We ran DFT-HSE06 on MnPoI6 in P-31m and found that its maximum absolute local magnetic moment on Mn (atomic-sphere integration) is 4.63 μB. When Rb3Mn2Cl8 in C2/m is calculated with DFT-HSE06, the maximum absolute local magnetic moment on Mn (atomic-sphere integration) is 4.05 μB. We ran DFT-HSE06 on Cs2NbCl6 in I4/mmm and found that its maximum absolute local magnetic moment on Nb (atomic-sphere integration) is 0.64 μB. When Cs2MnF6 in Fm-3m is calculated with DFT-HSE06, the maximum absolute local magnetic moment on Mn (atomic-sphere integration) is 2.54 μB. We ran DFT-HSE06 on Ba2HTeO6 in P1 and found that its maximum absolute local magnetic moment on O (atomic-sphere integration) is 0.48 μB. When EuNiB3O7 in Cmme is calculated with DFT-HSE06, the maximum absolute local magnetic moment on Eu (atomic-sphere integration) is 5.98 μB and the maximum absolute local magnetic moment on Ni (atomic-sphere integration) is 1.68 μB. When MnPaBr6 in R-3 is calculated with DFT-HSE06, the maximum absolute local magnetic moment on Mn (atomic-sphere integration) is 4.56 μB and the maximum absolute local magnetic moment on Pa (atomic-sphere integration) is 0.99 μB. We ran DFT-HSE06 on Ba2CoUO6 in Fm-3m and found that its maximum absolute local magnetic moment on Co (atomic-sphere integration) is 2.63 μB. We ran DFT-HSE06 on CaMnO3 in P6322 and found that its maximum absolute local magnetic moment on Mn (atomic-sphere integration) is 2.59 μB. Experimentally, CaMnO3 (Pnma) has an ordered moment of 2.6 μB (for Mn). When TlNiTeO6 in P4_2nm is calculated with DFT-HSE06, the maximum absolute local magnetic moment on Ni (atomic-sphere integration) is 1.25 μB and the maximum absolute local magnetic moment on O (atomic-sphere integration) is 0.13 μB. We ran DFT-HSE06 on Rb2CrI6 in Fm-3m and found that its maximum absolute local magnetic moment on Cr (atomic-sphere integration) is 3.14 μB. We ran DFT-HSE06 on α-CrPO4-type SrCo2Fe(PO4)3 and found that its maximum absolute local magnetic moment on Fe (atomic-sphere integration) is 4.08 μB and its maximum absolute local magnetic moment on Co (atomic-sphere integration) is 2.64 μB. When Tl2AgVCl6 in C2/m is calculated with DFT-HSE06, the maximum absolute local magnetic moment on V (atomic-sphere integration) is 1.75 μB. When MgZnMnO4 in Imma is calculated with DFT-HSE06, the maximum absolute local magnetic moment on Mn (atomic-sphere integration) is 2.65 μB. When CoSc2IrO8 in Cmmm is calculated with DFT-HSE06, the maximum absolute local magnetic moment on Co (atomic-sphere integration) is 2.91 μB, the maximum absolute local magnetic moment on Ir (atomic-sphere integration) is 0.70 μB and the maximum absolute local magnetic moment on O (atomic-sphere integration) is 0.15 μB. We ran DFT-HSE06 on NiIr2F8 in C2/m and found that its maximum absolute local magnetic moment on Ni (atomic-sphere integration) is 1.77 μB and its maximum absolute local magnetic moment on Ir (atomic-sphere integration) is 0.60 μB. We ran DFT-HSE06 on pyrochlore Ca2Ir2O7 and found that its maximum absolute local magnetic moment on Ir (atomic-sphere integration) is 0.79 μB. When trirutile-type Li2MoF6 is calculated with DFT-HSE06, the maximum absolute local magnetic moment on Mo (atomic-sphere integration) is 1.10 μB. When Pd3RhO6 in Cmmm is calculated with DFT-HSE06, the maximum absolute local magnetic moment on Rh (atomic-sphere integration) is 0.63 μB. We ran DFT-HSE06 on NiB4O7 in Cmcm and found that its maximum absolute local magnetic moment on Ni (atomic-sphere integration) is 1.72 μB. When Cs4CaMn3F12 in Im-3m is calculated with DFT-HSE06, the maximum absolute local magnetic moment on Mn (atomic-sphere integration) is 4.28 μB. We ran DFT-HSE06 on Cu3CrF8 in C2 and found that its maximum absolute local magnetic moment on Cr (atomic-sphere integration) is 2.41 μB and its maximum absolute local magnetic moment on Cu (atomic-sphere integration) is 0.81 μB. We ran DFT-HSE06 on ZnAuF6 in P21/c and found that its maximum absolute local magnetic moment on Au (atomic-sphere integration) is 0.43 μB and its maximum absolute local magnetic moment on F (atomic-sphere integration) is 0.18 μB. When BaSnVF6 in P1 is calculated with DFT-HSE06, the maximum absolute local magnetic moment on V (atomic-sphere integration) is 2.22 μB.